At the revPBE level, W₂BSi [#187] shows a D(E) averaged from about 0.2 eV below to about 0.2 eV above EF of 0.619 states/eV per atom and an avg. Fermi velocity vF of 3.606 10⁵ m/s. According to r²SCAN+rVV10, ordered PdNiSi₀.₅Ge₁.₅ [#6] ((001) biaxial strain, ε = -3%) has a D(E) averaged from about 0.2 eV below to about 0.2 eV above EF of 0.344 states/eV per atom. At the BLYP level, cuprite (Cu₂O) ((001) in-plane biaxial strain of +1.5%, no out-of-plane cell relaxation) shows an E_strain of 3.809 meV atom⁻¹ and an average in-plane stress (σxx + σyy)/2 (tensile > 0) of 2.843 GPa. At the DFT-PBEsol level, CdO [#136] shows an elastic modulus C44 of 14.00 GPa. According to optB88-vdW, ZrCl₄ [#13] (remark: doubtful) has a hole effective mass (harmonic mean over directions) of 1.741 m0. At the DFT-PBE level, RuPdSi4 [R-3m] shows a D(E) averaged from about 0.2 eV below to about 0.2 eV above EF of 0.370 states/eV per atom. At the EAM (force field) level, AlAg₂Co [#156] (under uniaxial strain of +0.75% in the [112̄0] direction) shows an atomic volume of 15.6 Å³/atom. At the DFT (r2SCAN) level, Al₉Ru₂ [#14] (under 6 GPa pressure) shows a calculated band gap of 0.00 eV. At the DFT-PBE level, AlLaO₃ [#140] shows a hole effective mass (harmonic mean over directions) of 1.415 m0. At the TPSS level, CdYNaN₂ [#115] (remark: doubtful: it includes the strain energy of another functional's geometry) shows a formation enthalpy of -0.28 eV/atom. According to DFT-PBEsol, AuMnSb [#216] (remark: not the ground state) has a net magnetization of 1.52 Bohr magnetons per atom. According to SevenNet-0 (machine-learned potential), Hg₃SSeTe [#156] has an elastic modulus C44 of 7.42 GPa, a ν (Hill average) of 0.398, a polycrystalline longitudinal elastic wave velocity vl of 2.613 km s⁻¹, a transverse acoustic velocity vT in polycrystalline form of 1.074 km s⁻¹ and a Debye temperature derived from elastic moduli of 114.5 K. At the PBE+SOC level, Pt3S4Se2 [P-3m1] (remark: doubtful) shows a D(E) averaged from about 0.2 eV below to about 0.2 eV above EF of 0.149 states/eV per atom. At the DFT (LDA) level, CsKSnCl6 [P42/mmc] shows an electron effective mass of 0.47 m0. At the DFT-PBEsol level, Ruddlesden-Popper ZrSr₂O₄ (under 12 GPa pressure) (remark: doubtful) shows an electron effective mass of 0.49 m0. According to DFT (r2SCAN), ordered In₀.₅Ga₀.₅P₀.₇₅Sb₀.₂₅ [#38] (under uniaxial strain of -2.4% in the [100] direction) has an E_strain of 4.615 meV atom⁻¹ and a uniaxial stress σ (positive in tension) of -2.493 GPa. At the PET-MAD-S 1.6 (machine-learned potential) level, MgCaS₂ [#123] shows an atomic volume of 20.6 Å³/atom. At the DFT (LDA) level, a sheet of BiSbSe₂Te (biaxial strain ε∥ = +0.75%) (remark: without LO-TO splitting) shows a top zone-centre optical mode of 188 cm-1. At the PET-OMat-S (machine-learned potential) level, CoNiB₂ [#11] shows an atomic volume of 7.9 Å³/atom. According to DFT (r2SCAN), CuAu-ordered In₀.₅Ga₀.₅Sb [#115] (remark: without LO-TO splitting) has a top zone-centre optical mode of 200 cm-1. According to PBE+D3(BJ), VMoS₂Se₂ [#187] ((0001) biaxial strain, ε = +0.75%) has a D(E) averaged from about 0.2 eV below to about 0.2 eV above EF of 0.412 states/eV per atom, a spin polarization near the Fermi level of -49.84 %, a largest single-site spin moment (m_max) of 0.647 Bohr magnetons, an E_strain of 1.254 meV atom⁻¹ and an average in-plane stress (σxx + σyy)/2 (tensile > 0) of 1.656 GPa. According to DFT (r2SCAN), MnAl₅La₃O₁₄ [#150] has a largest single-site spin moment (m_max) of 2.900 Bohr magnetons. According to PET-OMat-S (machine-learned potential), AlCuRbN₂ [#115] ((001) biaxial strain, ε = +1%) has an atomic volume of 17.3 Å³/atom. At the DFT-PBE level, ordered Sn₀.₃Ge₀.₇ [#160] ((0001) biaxial strain, ε = +1.5%) shows a strain perpendicular to the (0001) plane of -0.697 %. According to DFT (r2SCAN), FeBaC₂O₆ [#167] has a largest single-site spin moment (m_max) of 3.670 Bohr magnetons. At the DFT-PBEsol level, α-GeTe ((0001) biaxial strain, ε = +2%) shows a calculated minimum direct band gap of 0.462 eV. According to MACE-MPA-0 (machine-learned potential), ZrSi₄C₃Ge₂ [#156] has a lowest Γ-point phonon frequency excluding acoustic modes (imaginary reported as negative) of 30.54 cm-1. According to DFT-PBE, W2TiVO8 [Immm] (+2.4% biaxial strain in the (001) plane) (remark: not the ground state) has a d_max from V to its first coordination shell of 2.090 Å and a strain perpendicular to the (001) plane of -0.850 %. At the DFT (LDA) level, CoFe2Ni [P3m1] (on the lattice of CoPd2Ni) shows a D(E) averaged from about 0.2 eV below to about 0.2 eV above EF of 1.271 states/eV per atom, an avg. Fermi velocity vF of 2.061 10⁵ m/s, a spin polarization near the Fermi level of -71.72 % and a largest single-site spin moment (m_max) of 2.601 Bohr magnetons. At the RPBE level, zinc blende GaAs [#216] ((001) biaxial strain, ε = -0.75%) shows an atomic volume of 24.5 Å³/atom. When unstrained GaAs (F-43m) is measured, the volume is 22.59 Å³/atom (diffraction). According to DFT-PBEsol, Si₂GeO₆ [#21] ((100) in-plane biaxial strain of +2.4%, no out-of-plane cell relaxation) (remark: doubtful) has a hole effective mass (harmonic mean over directions) of 2.876 m0 and an E_strain of 12.59 meV atom⁻¹. According to DFT-PBE, ordered Ta₀.₇₅Nb₀.₂₅C [#12] has a D(E) averaged from about 0.2 eV below to about 0.2 eV above EF of 0.340 states/eV per atom.